Simulation summary

Within DFT (r2SCAN), Sr replacing Ba (Sr_Ba) in AlAu4Ba2Ge3 in P-4m2 (12.5% Sr substitution) is found to have an electronic DOS in a window of about ±0.4 eV centered on the Fermi energy of 0.416 states/eV per atom.

Within DFT (r2SCAN), S replacing P (S_P) in Pd4Sr2PSb3 in P-4m2 (1 of 4 replaced) is found to have a substitutional energy of -0.44 eV.

Within TM, a (110)-oriented IrFe4 surface in I4/m (film thickness 13.7 Å) is found to have a total magnetic moment per atom of 2.24 μ_B/atom.

Within r2SCAN+D3(BJ)-ATM, a neutral Zn vacancy (V_Zn) (next to 4 Te) in Zn2Hg2STe3 in Cm (vs. pure elements, 32 atoms/cell) (remark: doubtful: it includes the strain energy of another functional's geometry) is found to have a formation enthalpy of 2.30 eV.

A neutral Zn vacancy (V_Zn) in Zn2Si3O8 in C2/m (supercell of 26 atoms) was studied in optB88-vdW (remark: doubtful: the moment doesn't fit the electron count, so bands are partly filled on this k-mesh), where its calculated max. energy gap near EF equals 3.585 eV and its calculated E_LUMO − E_HOMO equals 0.000 eV.

Within r2SCAN+SOC, Cu replacing Cd (Cu_Cd) (next to 1 S and 3 Te) in Zn3CdS3Te in P3m1 (1 of 6 replaced) (remark: doubtful: it includes the strain energy of another functional's geometry) is found to have a substitutional energy of -0.15 eV.

In replacing Rh (In_Rh) in RhTi2 in I4/mmm (20% In substitution) was studied in DFT (r2SCAN), where its unit-cell parameter a equals 3.106 Å, its c-axis length equals 9.841 Å, its avg. dopant–NN distance (8 neighbors) equals 2.781 Å and its relative variation of the volume per atom equals 4.109 %.

A (100)-oriented film of Ba2OHI (~12 Å thick, indexed on the ordered crystal's axes) was studied in DFT-PBEsol, where its calculated bandgap equals 3.12 eV.

Bi replacing Se (Bi_Se) in Pt3Nb2S8Se2 in P-3m1 (1 of 6 replaced) was studied in r2SCAN+SOC, where its electronic DOS in a window of about ±0.4 eV centered on the Fermi energy equals 0.332 states/eV per atom.

a (001)-oriented Pb2SSe surface in P4/nmm (film thickness 12.3 Å) was studied in hybrid DFT (HSE06), where its calculated bandgap equals 1.56 eV. Measurements on bulk PbS0.5Se0.5 (alloy, Fm-3m) find a band gap of 0.33 eV (300 K).

a (100)-oriented CuLa3 surface in Pnma (film thickness 10.5 Å) was studied in hybrid DFT (HSE06), where its electronic DOS in a window of about ±0.2 eV centered on the Fermi energy equals 0.976 states/eV per atom.

Within hybrid DFT (HSE06), the (010) surface of IrIn3 in Pnma (4.2 Å film) is found to have a calculated bandgap of 0.00 eV. As measured, bulk IrIn3 (P42/mnm) has a band gap of 0 eV (metallic, no gap).

Within revTPSS, Cr replacing Al (Cr_Al) in NiAs-type aluminum arsenide (1 of 18 replaced) (remark: doubtful: it includes the strain energy of another functional's geometry) is found to have a substitutional energy of 0.32 eV.

Within PET-OMat-S (machine-learned potential), Zn substituting for Cu (site 1 of 4) in Cu9Sn2Sb in C2/m (1 in 36) is found to have a substitutional energy of 0.16 eV.

A neutral Cu vacancy (V_Cu) in CuIrBa2 in R3m (vs. pure elements, 28 atoms/cell) was studied in DFT (LDA) (remark: doubtful: it includes the strain energy of another functional's geometry), where its formation enthalpy equals 0.83 eV.

VTiNb2O8 in Cmmm was studied in DFT-PBEsol, where its total magnetic moment per atom equals 0.21 μ_B/atom.